{"compound": "CsKTeCl6", "space_group": "F-43m, cubic", "system": "+1% [110] uniaxial strain", "method": "DFT-PBE", "E_strained − E_unstrained [meV/atom]": -0.030, "σ (uniaxial, tension positive) [GPa]": 0.120}
{"compound": "SnH4", "space_group": "Cmcm, orthorhombic", "method": "DFT (LDA)", "enthalpy of formation [eV per atom]": 0.04}
{"compound": "OsSe2", "space_group": "Pnnm, orthorhombic", "method": "DFT-PBE", "V/N [Å3/atom]": 18.8, "experimental value": "OsSe2 (Pa-3): volume = 17.52 Å³/atom (diffraction)"}
{"compound": "tetragonal rutile SnO2", "method": "PBE+D3(BJ)", "V/N [Å3/atom]": 12.3, "experimental value": "volume = 11.97 Å³/atom (diffraction)"}
{"compound": "HfMoCN", "space_group": "P3m1, trigonal", "system": "[11-20]–[0001] shear strain: +6.75%", "method": "optB88-vdW", "calculated VBM–CBM gap [eV]": 0.00}
{"compound": "Li2NiIn", "space_group": "F-43m, cubic", "system": "biaxially strained by +2.4% in the (111) plane", "method": "DFT-PBEsol", "DOS within ~0.2 eV of EF [states/eV per atom]": 0.474, "mean Fermi velocity ⟨vF⟩ [10⁵ m/s]": 6.655, "E_strained − E_unstrained [meV/atom]": 6.771, "average of the two in-plane principal stresses (tension taken as positive) [GPa]": 3.263}
{"compound": "CaV2P2O10", "space_group": "Fdd2, orthorhombic", "method": "PBE+U", "enthalpy of formation [eV per atom]": -2.82}
{"compound": "K2PbCuCl6", "space_group": "Fm-3m, cubic", "system": "pressurized to 1.5 GPa", "method": "PBE+D3(BJ)", "calculated VBM–CBM gap [eV]": 0.00}
{"compound": "CsPbBr3", "space_group": "I4/mcm, tetragonal", "method": "PBE0@PBE", "calculated minimum direct band gap [eV]": 2.745}
{"compound": "ordered In0.75Ga0.25P", "space_group": "Amm2, orthorhombic", "system": "[100]–[010] shear strain: +3.38%", "method": "DFT-r2SCAN", "calculated VBM–CBM gap [eV]": 0.90, "experimental value": "In0.75Ga0.25P (P63mc): band gap = 1.6 eV (nanostructure, 10 K, photoluminescence assigned to band-to-band emission)"}
{"compound": "wolframite-type NiWO4", "system": "-1.2% [001] uniaxial strain", "method": "DFT-HSE06", "calculated VBM–CBM gap [eV]": 3.40, "experimental value": "NiWO4 (P2/c): optical gap = 3.0 eV (from a Tauc plot that assumes an indirect gap, at room temperature, by optical absorption, on a platelet of compacted powder)"}
{"compound": "NdNi5Sn", "space_group": "P63/mmc, hexagonal", "method": "DFT-PBE", "V/N [Å3/atom]": 14.7}
{"compound": "BaNbMnSb2", "space_group": "I-4m2, tetragonal", "method": "DFT-PBE", "DOS within ~0.2 eV of EF [states/eV per atom]": 0.563, "spin polarisation in the vicinity of the Fermi level [%]": -28.14, "max. atomic spin moment ms [Bohr magnetons]": 3.620}
{"compound": "FeWSn2", "space_group": "P21, monoclinic", "system": "(010) plane strained biaxially by +2.4%, remaining dimensions unchanged", "method": "DFT-PBE", "calculated VBM–CBM gap [eV]": 0.00}
{"compound": "In2GaAlP2As2", "space_group": "P1, triclinic", "method": "PET-OMat-S (machine-learned potential)", "E − E(Pm order, 62% unlike pairs) [meV/atom]": 1.251}
{"compound": "MgHgH3F", "space_group": "Amm2, orthorhombic", "system": "pressurized to 8 GPa", "method": "MACE-MPA-0 (machine-learned potential)", "V/N [Å3/atom]": 10.9}
{"compound": "1T-SnSe2", "system": "+1.5% [1-100] uniaxial strain", "method": "r²SCAN+rVV10", "E_strained − E_unstrained [meV/atom]": 1.735, "σ (uniaxial, tension positive) [GPa]": 1.447}
{"compound": "Pb2SnO3", "space_group": "P21/m", "system": "-3.6% uniaxial strain along [100]", "method": "HSE06@PBE", "calculated VBM–CBM gap [eV]": 0.91}
{"compound": "Cs2ZrCl3I3", "space_group": "R3m", "method": "DFT-PBE", "V/N [Å3/atom]": 43.0}
{"compound": "GeSiAs2Cl2", "space_group": "C2, monoclinic", "system": "biaxially strained by +0.75% in the (001) plane", "method": "PBE+D3", "V/N [Å3/atom]": 30.7}
{"compound": "Na2NdMnP2", "space_group": "C2/c, monoclinic", "method": "DFT-PBE", "cell length a [Å]": 14.98, "b-axis lattice constant [Å]": 6.186, "lattice parameter c [Å]": 13.76, "cell angle beta (conventional cell) [degrees]": 117.3}
{"compound": "Mo4SSeTe6", "space_group": "P3m1, trigonal", "system": "biaxially strained by +1% in the (10-10) plane", "method": "rev-vdW-DF2", "V/N [Å3/atom]": 24.1}
{"compound": "WMoSe2Te2", "space_group": "Cm", "method": "HSE06@PBE", "calculated minimum direct band gap [eV]": 1.417}
{"compound": "Fe7Rh4Ni3", "space_group": "Pm, monoclinic", "system": "at the lattice parameters of Fe7Co4Ni3", "method": "DFT-PBE", "DOS within ~0.4 eV of EF [states/eV per atom]": 1.061, "spin polarisation in the vicinity of the Fermi level [%]": 10.19, "max. atomic spin moment ms [Bohr magnetons]": 2.381}